Relaxed structures from a DFT study of interstitial Ag in GaSb (F-43m)

They can include metastable forms and reference structures, such as a clean host or a free molecule. Learned potentials proposed many of the starting structures, and made any amorphous part.

A periodic cell (AgGa27Sb27, charge +1), relaxed in r2SCAN+rVV10 with forces of up to 0.12 eV/Å left:
55
Lattice="9.157 0 -9.157 0 9.157 -9.157 9.157 9.157 0" pbc="T T T"
Ga 18.306 18.303 -18.301
Sb 10.666 10.681 -16.785
Sb 13.704 13.754 -16.821
Sb 16.781 16.789 -16.775
Ga 9.162 6.122 -15.262
Ga 12.185 9.16 -15.264
Sb 10.679 7.636 -13.724
Sb 7.612 10.697 -13.724
Sb 13.707 10.667 -13.708
Sb 16.823 13.749 -13.703
Sb 10.641 13.752 -13.745
Ag 13.673 13.774 -13.684
Sb 13.731 16.817 -13.725
Ga 9.164 3.034 -12.177
Ga 12.207 6.116 -12.202
Ga 9.151 9.172 -12.227
Ga 15.263 9.164 -12.183
Ga 6.176 6.175 -12.141
Ga 12.135 12.178 -12.133
Sb 10.683 4.587 -10.682
Sb 13.725 7.64 -10.675
Sb 4.566 10.696 -10.685
Sb 16.79 10.678 -10.663
Sb 7.619 13.747 -10.682
Sb 10.675 16.793 -10.669
Sb 7.666 7.695 -10.613
Sb 10.63 10.667 -10.631
Sb 13.748 13.749 -10.64
Ga 12.178 3.036 -9.16
Ga 15.265 6.126 -9.159
Ga 6.118 3.037 -9.136
Ga 3.038 6.124 -9.141
Ga 9.148 6.075 -9.147
Ga 6.062 9.183 -9.131
Ga 12.226 9.176 -9.148
Ga 9.131 12.248 -9.13
Sb 10.613 7.696 -7.665
Sb 7.614 4.587 -7.612
Sb 4.567 7.636 -7.614
Sb 7.618 10.691 -7.621
Sb 13.729 10.698 -7.609
Sb 10.685 13.743 -7.616
Ga 12.141 6.183 -6.172
Ga 6.111 0.009 -6.107
Ga 9.136 3.038 -6.114
Ga 3.05 3.069 -6.088
Ga 6.096 6.119 -6.089
Ga 9.128 9.185 -6.061
Ga 6.11 12.209 -6.111
Sb 4.573 4.595 -4.568
Sb 7.616 7.638 -4.56
Sb 10.687 10.695 -4.567
Ga 3.031 0.006 -3.029
Ga 6.092 3.069 -3.045
Ga 9.146 6.127 -3.034

A periodic cell (AgGa27Sb27, charge -1), relaxed in r2SCAN+rVV10 with forces of up to 0.10 eV/Å left:
55
Lattice="9.157 0 -9.157 0 9.157 -9.157 9.157 9.157 0" pbc="T T T"
Sb 10.683 10.723 -16.79
Sb 13.758 13.727 -16.802
Sb 16.808 16.8 -16.784
Ga 12.217 9.209 -15.252
Ga 15.262 18.308 -15.26
Sb 16.817 13.71 -13.768
Sb 10.686 7.671 -13.738
Sb 7.629 10.669 -13.724
Sb 13.739 10.755 -13.729
Sb 10.667 13.719 -13.712
Ag 13.699 13.654 -13.744
Sb 13.724 16.79 -13.748
Ga 12.207 6.134 -12.216
Ga 9.122 9.118 -12.198
Ga 3.062 9.156 -12.208
Ga 15.269 9.207 -12.209
Ga 15.246 15.204 -12.221
Ga 12.091 12.087 -12.105
Sb 10.694 4.592 -10.691
Sb 7.598 7.578 -10.713
Sb 13.743 7.662 -10.69
Sb 4.597 10.673 -10.68
Sb 16.805 10.721 -10.674
Sb 13.698 13.712 -10.651
Sb 7.624 13.754 -10.692
Sb 10.695 16.803 -10.664
Sb 10.569 10.601 -10.57
Ga 9.162 0.029 -9.156
Ga 9.143 6.088 -9.174
Ga 15.267 6.135 -9.158
Ga 6.124 9.129 -9.183
Ga 9.16 12.253 -9.15
Ga 6.095 3.058 -9.144
Ga 3.063 6.12 -9.133
Ga 12.21 9.14 -9.136
Sb 7.747 10.612 -7.723
Sb 7.626 4.592 -7.623
Sb 10.665 7.633 -7.65
Sb 4.582 7.678 -7.623
Sb 13.74 10.669 -7.623
Sb 10.7 13.754 -7.614
Ga 12.157 6.1 -6.158
Ga 6.194 12.098 -6.219
Ga 3.064 3.048 -6.102
Ga 9.139 3.06 -6.095
Ga 0.017 6.113 -6.096
Ga 6.103 6.136 -6.107
Ga 9.185 9.139 -6.104
Sb 4.582 4.597 -4.579
Sb 7.635 7.658 -4.571
Sb 10.703 10.67 -4.579
Ga 0.021 3.057 -3.071
Ga 6.103 3.051 -3.057
Ga 9.164 6.133 -3.044
Ga 3.065 3.063 -0.017

A periodic cell (AgGa27Sb27, atomic moments summing to 0.5 μB), relaxed in r2SCAN+rVV10 with forces of up to 0.12 eV/Å left:
55
Lattice="9.157 0 -9.157 0 9.157 -9.157 9.157 9.157 0" pbc="T T T"
Ga 9.148 9.157 -18.301
Sb 10.669 10.691 -16.782
Sb 13.715 13.752 -16.804
Sb 16.786 16.79 -16.773
Ga 9.162 6.113 -15.252
Ga 12.195 9.171 -15.252
Sb 10.674 7.65 -13.721
Sb 7.617 10.691 -13.72
Sb 13.714 10.699 -13.714
Sb 10.651 13.743 -13.737
Sb 16.808 13.746 -13.717
Ag 13.678 13.762 -13.692
Sb 13.725 16.819 -13.728
Ga 9.158 3.05 -12.193
Ga 12.2 6.122 -12.201
Ga 6.146 6.151 -12.155
Ga 9.146 9.167 -12.204
Ga 15.256 9.175 -12.191
Ga 12.133 12.157 -12.133
Sb 10.677 4.593 -10.674
Sb 13.723 7.648 -10.674
Sb 4.57 10.69 -10.675
Sb 16.79 10.69 -10.665
Sb 7.619 13.75 -10.679
Sb 10.678 16.793 -10.665
Sb 7.643 7.674 -10.64
Sb 10.613 10.664 -10.605
Sb 13.736 13.744 -10.644
Ga 12.19 3.052 -9.155
Ga 15.258 6.125 -9.155
Ga 6.106 3.048 -9.138
Ga 3.044 6.114 -9.137
Ga 9.147 6.097 -9.146
Ga 6.086 9.178 -9.136
Ga 12.209 9.172 -9.145
Ga 9.136 12.237 -9.133
Sb 7.619 4.593 -7.615
Sb 4.568 7.65 -7.618
Sb 10.633 7.693 -7.649
Sb 7.657 10.684 -7.644
Sb 13.729 10.691 -7.613
Sb 10.684 13.747 -7.614
Ga 12.14 6.165 -6.162
Ga 6.105 0.011 -6.103
Ga 9.137 3.048 -6.104
Ga 3.048 3.061 -6.089
Ga 6.094 6.125 -6.093
Ga 9.136 9.18 -6.08
Ga 6.117 12.184 -6.127
Sb 4.57 4.594 -4.568
Sb 7.62 7.646 -4.562
Sb 10.682 10.69 -4.564
Ga 3.035 0.009 -3.035
Ga 6.091 3.063 -3.043
Ga 9.149 6.123 -3.037

A periodic cell (AgGa27Sb27, charge +1), relaxed in r2SCAN+rVV10 with forces of up to 0.17 eV/Å left:
55
Lattice="9.157 0 -9.157 0 9.157 -9.157 9.157 9.157 0" pbc="T T T"
Sb 10.678 10.718 -16.791
Sb 13.728 13.763 -16.79
Sb 16.75 16.864 -16.846
Ga 12.201 9.18 -15.281
Ga 15.229 12.202 -15.282
Ga 18.21 15.327 -15.32
Sb 16.72 13.764 -13.757
Sb 10.658 7.689 -13.738
Sb 7.634 10.708 -13.743
Sb 13.709 10.701 -13.741
Sb 10.678 13.764 -13.743
Sb 13.727 16.808 -13.75
Ga 9.167 3.094 -12.218
Ga 9.12 9.175 -12.19
Ga 15.29 9.22 -12.236
Ga 6.126 12.194 -12.177
Ga 12.191 12.229 -12.217
Ga 15.222 15.284 -12.198
Ga 12.293 6.224 -12.136
Sb 7.605 7.641 -10.685
Sb 4.577 10.69 -10.68
Sb 10.669 10.702 -10.697
Sb 16.813 10.735 -10.702
Sb 7.635 13.762 -10.691
Sb 13.702 13.755 -10.684
Sb 10.677 16.813 -10.698
Sb 10.714 4.636 -10.644
Sb 13.803 7.729 -10.639
Ga 6.131 3.114 -9.188
Ga 3.032 6.132 -9.16
Ga 6.082 9.149 -9.155
Ga 12.186 9.197 -9.155
Ga 3.07 12.215 -9.152
Ga 9.114 12.187 -9.175
Ga 6.105 15.255 -9.16
Ga 9.144 6.15 -9.149
Sb 13.788 10.695 -7.686
Sb 10.642 13.744 -7.678
Sb 7.638 4.611 -7.631
Sb 4.555 7.642 -7.631
Sb 10.686 7.662 -7.633
Sb 7.599 10.685 -7.641
Ga 3.14 3.039 -6.176
Ga 6.099 0.028 -6.091
Ga 9.155 3.081 -6.107
Ga 12.201 6.126 -6.111
Ga 6.126 6.158 -6.123
Ga 9.145 9.181 -6.126
Sb 4.659 4.615 -4.557
Ag 1.703 4.694 -4.641
Sb 7.641 7.668 -4.58
Sb 10.709 10.685 -4.611
Ga 3.062 0.012 -3.054
Ga 9.156 6.128 -3.063
Ga 0.024 0.045 -0.026

A periodic cell (AgGa27Sb27, charge +1), relaxed in r2SCAN+rVV10 with forces of up to 0.19 eV/Å left:
55
Lattice="9.157 0 -9.157 0 9.157 -9.157 9.157 9.157 0" pbc="T T T"
Sb 10.683 10.686 -16.827
Sb 13.718 13.746 -16.822
Sb 16.758 16.805 -16.831
Ga 9.165 12.186 -15.284
Sb 10.707 7.593 -13.806
Sb 7.649 10.642 -13.782
Sb 13.725 10.697 -13.772
Sb 10.668 13.739 -13.773
Sb 16.777 13.741 -13.796
Sb 13.708 16.796 -13.779
Ga 9.181 9.101 -12.283
Ga 12.186 12.204 -12.256
Ga 15.259 15.272 -12.283
Ga 12.196 6.107 -12.216
Ga 15.221 9.197 -12.2
Ga 6.162 12.135 -12.221
Ga 18.246 12.249 -12.194
Sb 7.65 7.601 -10.751
Sb 10.677 10.648 -10.758
Sb 13.702 13.773 -10.765
Sb 10.599 16.873 -10.768
Sb 10.674 4.576 -10.699
Sb 13.717 7.637 -10.703
Sb 4.574 10.676 -10.713
Sb 16.716 10.738 -10.668
Sb 7.61 13.74 -10.718
Ga 6.166 9.162 -9.25
Ga 9.123 12.142 -9.265
Ga 12.147 15.366 -9.307
Ga 9.155 6.102 -9.182
Ga 12.184 9.152 -9.19
Ga 18.261 9.205 -9.175
Ga 6.037 3.107 -9.145
Sb 10.666 7.634 -7.659
Sb 4.608 7.707 -7.688
Sb 7.616 10.692 -7.668
Sb 10.576 13.735 -7.738
Sb 7.648 4.591 -7.628
Sb 13.676 10.675 -7.632
Ag 4.204 4.886 -7.303
Ga 9.134 9.155 -6.159
Ga 9.131 15.275 -6.162
Ga 12.189 6.105 -6.138
Ga 6.186 6.16 -6.05
Ga 3.048 9.168 -6.136
Ga 15.238 9.155 -6.138
Ga 12.091 12.134 -6.061
Ga 6.085 12.217 -6.146
Sb 10.579 10.672 -4.553
Sb 4.6 4.548 -4.507
Sb 7.646 7.699 -4.538
Ga 9.146 6.08 -3.084
Ga 12.208 9.182 -3.104
Ga 3.054 3.051 -0.029
Ga 6.086 6.107 -0.03

A periodic cell (AgGa27Sb27, charge +1), relaxed in r2SCAN+rVV10 with forces of up to 0.18 eV/Å left:
55
Lattice="9.157 0 -9.157 0 9.157 -9.157 9.157 9.157 0" pbc="T T T"
Ga 12.199 12.203 -18.305
Ga 9.222 9.213 -18.202
Sb 13.706 13.718 -16.76
Sb 10.718 10.722 -16.697
Sb 16.772 16.772 -16.744
Ga 9.103 12.195 -15.214
Ga 15.257 12.202 -15.249
Ga 12.192 15.26 -15.24
Ga 15.227 18.293 -15.237
Sb 10.64 7.606 -13.719
Sb 7.599 10.648 -13.711
Sb 13.678 10.706 -13.75
Sb 10.693 13.692 -13.733
Sb 16.762 13.717 -13.705
Sb 13.718 16.764 -13.707
Ga 12.152 6.059 -12.208
Ga 3.049 9.146 -12.191
Ga 9.127 9.129 -12.185
Ga 15.176 9.191 -12.233
Ga 6.066 12.167 -12.201
Ga 12.184 12.187 -12.154
Ga 18.303 12.194 -12.196
Ga 9.192 15.187 -12.227
Ga 15.242 15.241 -12.18
Sb 10.647 4.56 -10.651
Sb 7.605 7.611 -10.657
Sb 13.652 7.617 -10.688
Sb 4.56 10.662 -10.65
Sb 10.643 10.661 -10.664
Sb 7.601 13.679 -10.672
Sb 13.722 13.712 -10.655
Sb 16.764 10.71 -10.645
Sb 10.738 16.764 -10.625
Ga 3.052 6.035 -9.088
Ga 9.125 6.085 -9.128
Ga 15.191 6.07 -9.139
Ga 6.084 9.131 -9.13
Ga 12.16 9.14 -9.129
Ga 9.134 12.178 -9.123
Ga 15.213 12.189 -9.099
Sb 7.605 4.558 -7.604
Sb 4.563 7.606 -7.603
Sb 10.651 7.607 -7.605
Sb 13.696 10.645 -7.605
Sb 7.602 10.66 -7.606
Sb 10.656 13.69 -7.593
Ga 6.045 6.04 -6.081
Ga 3.037 9.099 -6.068
Ga 9.137 9.141 -6.084
Ga 12.175 12.156 -6.075
Ga 9.137 15.217 -6.08
Sb 4.528 4.533 -4.552
Sb 7.585 7.599 -4.597
Sb 10.653 10.648 -4.544
Ag 7.776 7.723 -1.563

A periodic cell (AgGa64Sb64, charge +1), relaxed in r2SCAN+rVV10:
129
Lattice="-12.2093 0 12.2093 0 12.2093 12.2093 -12.2093 12.2093 0" pbc="T T T"
Ga -0.006 0.003 0.006
Ga -3.042 3.039 0.007
Ga -6.083 6.079 0.014
Ga -9.174 9.172 0.012
Ga -3.045 0.001 3.045
Ga -0.007 3.04 3.043
Ga -6.099 3.048 3.053
Ga -9.155 6.103 3.052
Ga -3.054 6.096 3.053
Ga -12.211 9.159 3.054
Ga -6.104 9.152 3.051
Ga -9.162 12.207 3.053
Sb -4.581 4.577 4.58
Sb -7.63 7.629 4.575
Sb -10.682 10.679 4.579
Sb -13.735 13.732 4.578
Ga -6.086 0.009 6.085
Ga -9.156 3.05 6.105
Ga -3.054 3.048 6.099
Ga -12.21 6.103 6.105
Ga -6.106 6.104 6.106
Ga -0.016 6.079 6.082
Ga -15.249 9.171 6.089
Ga -9.156 9.154 6.105
Ga -3.053 9.153 6.104
Ga -12.209 12.207 6.1
Ga -6.106 12.209 6.106
Ga -9.174 15.247 6.087
Sb -7.63 4.573 7.63
Sb -10.685 7.628 7.63
Sb -4.576 7.629 7.63
Sb -13.732 10.682 7.627
Sb -7.63 10.683 7.63
Sb -16.787 13.735 7.627
Sb -10.684 13.731 7.627
Sb -13.74 16.781 7.627
Ga -15.248 12.219 9.143
Ga -12.222 15.246 9.144
Ga -9.176 0.007 9.174
Ga -12.209 3.05 9.161
Ga -6.106 3.049 9.155
Ga -15.247 6.08 9.174
Ga -9.156 6.103 9.155
Ga -3.052 6.104 9.155
Ga -18.25 9.213 9.216
Ga -12.211 9.152 9.156
Ga -6.106 9.154 9.156
Ga -0.012 9.173 9.174
Ga -9.156 12.208 9.155
Ga -3.054 12.207 9.161
Ga -6.089 15.249 9.174
Ga -9.22 18.256 9.219
Sb -10.681 4.576 10.68
Sb -13.734 7.624 10.685
Sb -7.631 7.628 10.684
Sb -16.748 10.724 10.725
Sb -10.68 10.677 10.68
Sb -4.58 10.679 10.681
Sb -19.844 13.735 10.682
Sb -13.738 13.734 10.69
Sb -7.628 13.731 10.684
Sb -10.728 16.747 10.727
Sb -16.79 16.788 10.679
Sb -13.741 19.844 10.684
Ga -9.161 3.049 12.208
Ga -12.209 6.096 12.208
Ga -6.105 6.103 12.21
Ga -15.248 9.143 12.221
Ga -9.157 9.152 12.21
Ga -3.055 9.16 12.21
Ga -18.329 12.221 12.223
Ga -12.205 12.205 12.205
Ga -6.1 12.208 12.208
Ga -9.144 15.247 12.221
Ga -15.267 15.265 12.208
Ga -12.225 18.33 12.224
Sb -13.735 4.576 13.735
Sb -16.784 7.625 13.737
Sb -10.686 7.624 13.733
Sb -19.843 10.681 13.739
Sb -13.736 10.688 13.735
Sb -7.628 10.683 13.731
Sb -22.89 13.732 13.733
Sb -16.785 13.734 13.736
Sb -10.689 13.734 13.736
Sb -4.578 13.732 13.735
Sb -19.841 16.782 13.731
Sb -13.736 16.783 13.736
Sb -7.627 16.781 13.739
Sb -16.788 19.84 13.734
Sb -10.684 19.843 13.741
Sb -13.734 22.888 13.733
Ga -9.176 6.081 15.246
Ga -12.222 9.143 15.247
Ga -6.09 9.173 15.249
Ga -9.144 12.22 15.248
Ga -15.266 12.206 15.266
Ga -18.324 15.252 15.255
Ga -12.207 15.265 15.266
Ga -15.255 18.323 15.254
Sb -10.729 10.726 16.746
Sb -19.849 19.842 16.744
Sb -13.738 7.625 16.783
Sb -16.791 10.678 16.79
Sb -19.842 13.73 16.785
Sb -13.737 13.736 16.784
Sb -7.628 13.735 16.786
Sb -22.9 16.775 16.778
Sb -16.764 16.763 16.762
Sb -10.68 16.788 16.79
Sb -13.733 19.839 16.787
Sb -16.779 22.896 16.78
Ga -9.218 9.217 18.248
Ga -12.225 12.222 18.329
Ga -15.257 15.253 18.323
Ga -18.278 18.277 18.276
Sb -13.74 10.681 19.843
Sb -16.786 13.732 19.843
Sb -10.683 13.736 19.843
Sb -19.848 16.747 19.846
Sb -13.732 16.781 19.84
Sb -22.94 19.838 19.833
Sb -16.745 19.84 19.846
Sb -19.838 22.931 19.839
Ag -19.882 19.86 19.872
Sb -13.734 13.731 22.89
Sb -16.777 16.774 22.9
Sb -19.834 19.837 22.938
Sb -22.9 22.896 22.9

A periodic cell (AgGa27Sb27, charge +1), relaxed in r2SCAN+rVV10 with forces of up to 0.15 eV/Å left:
55
Lattice="9.157 0 -9.157 0 9.157 -9.157 9.157 9.157 0" pbc="T T T"
Sb 10.655 10.708 -16.81
Sb 13.72 13.703 -16.811
Sb 16.796 16.807 -16.807
Ga 12.163 9.188 -15.284
Ga 12.213 15.249 -15.271
Sb 10.51 7.536 -13.856
Sb 13.841 10.816 -13.855
Sb 7.6 10.699 -13.773
Sb 10.67 13.738 -13.761
Sb 13.729 16.773 -13.751
Sb 16.792 13.708 -13.731
Ag 12.527 8.816 -12.531
Ga 9.078 9.117 -12.268
Ga 12.254 12.241 -12.276
Ga 12.179 6.115 -12.183
Ga 15.271 9.179 -12.178
Ga 15.244 15.247 -12.23
Sb 10.771 10.572 -10.794
Sb 10.656 4.59 -10.673
Sb 7.599 7.606 -10.692
Sb 4.563 10.665 -10.711
Sb 16.796 10.706 -10.668
Sb 7.696 13.638 -10.74
Sb 13.738 13.735 -10.686
Sb 10.682 16.766 -10.703
Sb 13.854 7.526 -10.512
Ga 9.247 12.106 -9.258
Ga 6.1 3.062 -9.153
Ga 3.059 6.109 -9.17
Ga 9.126 6.107 -9.152
Ga 6.062 9.13 -9.181
Ga 12.238 9.107 -9.101
Ga 6.269 15.088 -9.092
Sb 7.705 10.605 -7.731
Sb 10.716 13.652 -7.71
Sb 7.599 4.597 -7.623
Sb 4.547 7.64 -7.617
Sb 10.663 7.603 -7.617
Sb 13.738 10.694 -7.628
Ga 6.264 12.245 -6.277
Ga 9.081 15.1 -6.265
Ga 3.059 3.043 -6.088
Ga 9.134 3.069 -6.124
Ga 6.075 6.118 -6.1
Ga 9.146 9.128 -6.085
Ga 15.242 9.145 -6.114
Sb 4.547 4.608 -4.572
Sb 7.59 7.633 -4.563
Sb 10.681 10.666 -4.591
Ga 0.023 3.035 -3.058
Ga 6.062 3.044 -3.085
Ga 9.151 6.106 -3.079
Ga 12.197 9.136 -3.071
Ga 3.042 3.034 -0.04
Ga 9.176 9.151 -0.032

A periodic cell (AgGa27Sb27, charge +1), relaxed in HSE06:
55
Lattice="9.157 0 -9.157 0 9.157 -9.157 9.157 9.157 0" pbc="T T T"
Ga 18.306 18.306 -18.303
Sb 10.667 10.682 -16.785
Sb 13.706 13.755 -16.822
Sb 16.783 16.791 -16.78
Ga 9.162 6.122 -15.261
Ga 12.183 9.156 -15.262
Sb 10.676 7.639 -13.722
Sb 7.614 10.697 -13.724
Sb 13.714 10.661 -13.713
Sb 10.629 13.747 -13.743
Ag 13.679 13.776 -13.686
Sb 16.823 13.752 -13.705
Sb 13.731 16.833 -13.727
Ga 9.164 3.036 -12.177
Ga 12.205 6.115 -12.201
Ga 9.152 9.172 -12.222
Ga 15.264 9.158 -12.18
Ga 6.171 6.179 -12.133
Ga 12.136 12.169 -12.133
Sb 10.679 4.591 -10.679
Sb 13.722 7.641 -10.674
Sb 4.568 10.698 -10.68
Sb 16.788 10.682 -10.665
Sb 7.617 13.748 -10.678
Sb 10.675 16.794 -10.67
Sb 7.665 7.693 -10.62
Sb 10.633 10.672 -10.633
Sb 13.745 13.745 -10.628
Ga 12.179 3.037 -9.16
Ga 15.264 6.126 -9.159
Ga 6.121 3.034 -9.13
Ga 3.037 6.124 -9.136
Ga 9.148 6.08 -9.146
Ga 6.066 9.178 -9.133
Ga 12.223 9.174 -9.148
Ga 9.134 12.246 -9.132
Sb 10.62 7.693 -7.664
Sb 7.616 4.591 -7.613
Sb 4.567 7.641 -7.612
Sb 7.625 10.685 -7.629
Sb 13.726 10.697 -7.612
Sb 10.681 13.746 -7.615
Ga 12.135 6.185 -6.167
Ga 6.116 0.013 -6.112
Ga 9.133 3.034 -6.117
Ga 3.049 3.066 -6.088
Ga 6.094 6.115 -6.089
Ga 9.133 9.181 -6.066
Ga 6.123 12.196 -6.122
Sb 4.57 4.594 -4.567
Sb 7.615 7.642 -4.565
Sb 10.683 10.697 -4.567
Ga 3.03 0.011 -3.026
Ga 6.093 3.066 -3.044
Ga 9.14 6.127 -3.032

A periodic cell (AgGa27Sb27, net moment 1 μB), relaxed in HSE06:
55
Lattice="9.157 0 -9.157 0 9.157 -9.157 9.157 9.157 0" pbc="T T T"
Sb 10.67 10.694 -16.781
Sb 13.717 13.752 -16.803
Sb 16.786 16.794 -16.778
Ga 9.161 6.115 -15.252
Ga 12.196 9.171 -15.25
Sb 10.672 7.652 -13.721
Sb 7.618 10.693 -13.721
Sb 13.719 10.698 -13.718
Sb 10.645 13.744 -13.73
Sb 16.808 13.745 -13.722
Ag 13.681 13.757 -13.696
Sb 13.724 16.83 -13.729
Ga 9.159 3.052 -12.191
Ga 12.2 6.122 -12.198
Ga 6.146 6.15 -12.15
Ga 9.144 9.166 -12.201
Ga 15.256 9.173 -12.192
Ga 12.128 12.142 -12.129
Sb 10.675 4.596 -10.673
Sb 13.723 7.652 -10.671
Sb 4.571 10.695 -10.672
Sb 16.786 10.694 -10.667
Sb 7.621 13.751 -10.674
Sb 10.677 16.795 -10.667
Sb 7.641 7.673 -10.645
Sb 10.606 10.66 -10.602
Sb 13.728 13.741 -10.639
Ga 12.191 3.053 -9.154
Ga 15.258 6.123 -9.154
Ga 9.15 0.003 -9.146
Ga 6.107 3.049 -9.135
Ga 3.043 6.117 -9.131
Ga 9.145 6.101 -9.147
Ga 6.09 9.174 -9.139
Ga 12.207 9.171 -9.143
Ga 9.139 12.233 -9.134
Sb 10.633 7.691 -7.652
Sb 7.667 10.673 -7.657
Sb 7.62 4.595 -7.616
Sb 4.57 7.654 -7.615
Sb 13.728 10.692 -7.615
Sb 10.678 13.749 -7.615
Ga 12.135 6.165 -6.162
Ga 6.109 0.012 -6.104
Ga 9.137 3.049 -6.103
Ga 3.047 3.061 -6.091
Ga 6.095 6.122 -6.091
Ga 9.143 9.177 -6.083
Ga 6.13 12.167 -6.139
Sb 4.569 4.595 -4.566
Sb 7.62 7.651 -4.566
Sb 10.68 10.693 -4.566
Ga 3.036 0.013 -3.031
Ga 6.095 3.064 -3.04
Ga 9.143 6.123 -3.036

A periodic cell (AgGa27Sb27, charge -1), relaxed in HSE06:
55
Lattice="9.157 0 -9.157 0 9.157 -9.157 9.157 9.157 0" pbc="T T T"
Sb 10.686 10.717 -16.786
Sb 13.758 13.73 -16.801
Sb 16.805 16.799 -16.785
Ga 6.106 9.155 -15.26
Ga 12.222 9.198 -15.248
Sb 16.818 13.71 -13.772
Sb 10.682 7.669 -13.734
Sb 7.629 10.674 -13.728
Sb 13.739 10.747 -13.729
Sb 10.666 13.723 -13.712
Ag 13.699 13.653 -13.748
Sb 13.723 16.801 -13.75
Ga 12.211 6.133 -12.213
Ga 9.123 9.124 -12.195
Ga 3.062 9.158 -12.207
Ga 15.264 9.198 -12.212
Ga 6.109 12.21 -12.207
Ga 15.253 15.21 -12.215
Ga 12.091 12.073 -12.104
Sb 10.693 4.592 -10.691
Sb 7.603 7.588 -10.709
Sb 13.739 7.665 -10.684
Sb 4.592 10.677 -10.679
Sb 16.801 10.715 -10.678
Sb 13.698 13.713 -10.65
Sb 7.631 13.758 -10.685
Sb 10.691 16.802 -10.667
Sb 10.559 10.6 -10.562
Ga 9.164 0.026 -9.152
Ga 9.146 6.091 -9.171
Ga 15.265 6.13 -9.159
Ga 6.127 9.133 -9.182
Ga 9.162 12.246 -9.15
Ga 6.096 3.056 -9.145
Ga 3.064 6.117 -9.135
Ga 12.204 9.145 -9.137
Sb 10.66 7.645 -7.655
Sb 7.758 10.608 -7.737
Sb 7.625 4.592 -7.625
Sb 4.584 7.674 -7.627
Sb 13.737 10.672 -7.626
Sb 10.695 13.755 -7.62
Ga 12.152 6.108 -6.162
Ga 6.196 12.081 -6.22
Ga 3.06 3.049 -6.103
Ga 9.143 3.061 -6.095
Ga 0.018 6.11 -6.095
Ga 6.106 6.134 -6.103
Ga 9.186 9.145 -6.11
Sb 4.583 4.594 -4.578
Sb 7.638 7.664 -4.575
Sb 10.699 10.672 -4.579
Ga 0.02 3.057 -3.07
Ga 9.161 6.129 -3.047
Ga 3.065 3.064 -0.011

A periodic cell (AgGa27Sb27, charge +1), relaxed in DD-RSH-CAM:
55
Lattice="9.157 0 -9.157 0 9.157 -9.157 9.157 9.157 0" pbc="T T T"
Ga 18.306 18.305 -18.302
Sb 10.667 10.682 -16.785
Sb 13.705 13.755 -16.821
Sb 16.782 16.79 -16.779
Ga 9.162 6.121 -15.26
Ga 12.183 9.157 -15.262
Sb 10.676 7.638 -13.722
Sb 7.613 10.698 -13.724
Sb 13.713 10.663 -13.713
Sb 10.63 13.746 -13.744
Ag 13.68 13.776 -13.687
Sb 16.821 13.752 -13.705
Sb 13.732 16.833 -13.727
Ga 9.164 3.036 -12.177
Ga 12.206 6.115 -12.201
Ga 9.152 9.172 -12.224
Ga 15.263 9.159 -12.181
Ga 6.176 6.184 -12.129
Ga 12.132 12.167 -12.128
Sb 10.681 4.591 -10.68
Sb 13.723 7.641 -10.674
Sb 4.568 10.699 -10.682
Sb 16.788 10.682 -10.665
Sb 7.617 13.748 -10.679
Sb 10.675 16.793 -10.67
Sb 7.67 7.698 -10.614
Sb 10.628 10.667 -10.628
Sb 13.746 13.745 -10.629
Ga 12.179 3.037 -9.16
Ga 15.263 6.125 -9.158
Ga 6.12 3.034 -9.13
Ga 3.038 6.123 -9.137
Ga 9.148 6.077 -9.146
Ga 6.064 9.178 -9.133
Ga 12.225 9.174 -9.148
Ga 9.133 12.247 -9.131
Sb 10.615 7.698 -7.669
Sb 7.615 4.59 -7.612
Sb 4.567 7.639 -7.612
Sb 7.629 10.681 -7.632
Sb 13.727 10.697 -7.611
Sb 10.682 13.746 -7.616
Ga 12.13 6.19 -6.172
Ga 6.116 0.013 -6.112
Ga 9.133 3.034 -6.116
Ga 3.049 3.067 -6.088
Ga 6.094 6.116 -6.088
Ga 9.133 9.181 -6.064
Ga 6.127 12.192 -6.126
Sb 4.57 4.594 -4.567
Sb 7.614 7.642 -4.564
Sb 10.684 10.697 -4.568
Ga 3.03 0.01 -3.027
Ga 6.093 3.067 -3.044
Ga 9.141 6.126 -3.033

A periodic cell (AgGa27Sb27, net moment 1 μB), relaxed in DD-RSH-CAM:
55
Lattice="9.157 0 -9.157 0 9.157 -9.157 9.157 9.157 0" pbc="T T T"
Ga 9.15 9.159 -18.302
Sb 10.67 10.693 -16.781
Sb 13.718 13.752 -16.804
Sb 16.786 16.792 -16.778
Ga 9.163 6.115 -15.252
Ga 12.196 9.17 -15.25
Sb 10.672 7.652 -13.721
Sb 7.617 10.694 -13.722
Sb 13.718 10.697 -13.718
Sb 10.643 13.743 -13.729
Sb 16.809 13.745 -13.723
Ag 13.682 13.756 -13.697
Sb 13.724 16.832 -13.729
Ga 9.159 3.052 -12.191
Ga 12.201 6.122 -12.199
Ga 9.143 9.166 -12.205
Ga 15.255 9.172 -12.192
Ga 6.149 6.154 -12.148
Ga 12.126 12.141 -12.126
Sb 10.676 4.595 -10.674
Sb 13.723 7.652 -10.672
Sb 4.57 10.696 -10.673
Sb 16.786 10.693 -10.667
Sb 7.62 13.752 -10.675
Sb 10.677 16.793 -10.666
Sb 7.645 7.676 -10.64
Sb 10.603 10.656 -10.6
Sb 13.726 13.742 -10.637
Ga 12.191 3.053 -9.154
Ga 15.258 6.123 -9.155
Ga 6.107 3.049 -9.135
Ga 3.044 6.117 -9.13
Ga 9.145 6.096 -9.147
Ga 6.087 9.174 -9.14
Ga 12.21 9.172 -9.142
Ga 9.138 12.237 -9.133
Sb 10.627 7.694 -7.656
Sb 7.669 10.67 -7.659
Sb 7.619 4.594 -7.615
Sb 4.57 7.654 -7.615
Sb 13.729 10.693 -7.615
Sb 10.679 13.75 -7.614
Ga 12.133 6.168 -6.164
Ga 6.109 0.012 -6.104
Ga 9.137 3.049 -6.103
Ga 3.047 3.062 -6.09
Ga 6.094 6.122 -6.091
Ga 9.143 9.177 -6.079
Ga 6.133 12.164 -6.142
Sb 4.569 4.595 -4.566
Sb 7.619 7.651 -4.566
Sb 10.681 10.694 -4.564
Ga 3.036 0.013 -3.03
Ga 6.094 3.064 -3.041
Ga 9.142 6.123 -3.036
